Simulation summary

| Formula | Space group | experiment | Theory | Result |
|---|---|---|---|---|
| huebnerite MnWO4 | - | ordered moment = 4.5 μB (wolframite, monoclinic P2/c, for Mn, 9 K, neutron diffraction) | r²SCAN+rVV10 | largest atomic moment 4.05 μB; magnetisation 0.00 T; lead of parallel spins over the best other order -25 meV per magnetic atom |
| Na3MgTl4 | #139 | - | DFT (r2SCAN) | volume 26.1 Å³/atom |